[LDA] LaAuO2 [R-3m], pressure: 12 GPa: theoretical band gap = 2.36 eV
[r2SCAN] InGa5P6 [P-4m2], fixed InGa5As6 cell: theoretical band gap = 1.08 eV
[r2SCANh] ScPtBi [F-43m] (remark: doubtful: the run may have ended in a false, metastable or unconverged electronic or spin state): theoretical band gap = 0.18 eV
[DD-RSH-CAM] Cu6SnWSe4S4 [Imm2], under biaxial strain of +2.4% in the (010) plane, other dimensions fixed: theoretical band gap = 1.79 eV
[r2SCAN-L] LaIrGe2Sn [I4mm]: theoretical band gap = 0.00 eV
[r2SCAN] Ca2SnS3 [Immm] (remark: doubtful: the cell's symmetry or starting geometry may have kept it from a lower structure): theoretical band gap = 1.64 eV
[HSE06] Mg4NbPN6 [Cm], fixed Mg4AsPN6 cell: theoretical band gap = 3.60 eV
[HSE06] Ag2ZnSiTe4 [I-4]: theoretical band gap = 1.56 eV
[AM05] Si2GeSn [R3m] (remark: doubtful: the gap is so narrow that the bands may be crossed or inverted): theoretical band gap = 0.04 eV
[PBEsol+U] LuVO4 [Cmcm]: theoretical band gap = 3.44 eV [expt.: LuVO4 (I41/amd): band gap = 3.87 eV (luminescence excitation spectra)]
[HISS] Pd2Si [P4/nmm]: theoretical band gap = 0.00 eV [expt.: Pd2Si (P-62m): band gap = 0 eV (a metal, no gap)]
[HSE06] Co2NiPt3Cu6 [C2/m]: theoretical band gap = 0.00 eV
[HSE06] Pb4HgTeSe4 [I4/m]: theoretical band gap = 0.00 eV
[HSE06] Rb2Sb2SSe3 [P1]: theoretical band gap = 2.20 eV
[HSEsol] GdIr2Si2 [I4/mmm], ε_biax = +2% in the (001) plane: theoretical band gap = 0.00 eV
[HSE06] ordered Al0.75Ga0.25O [P1]: theoretical band gap = 3.37 eV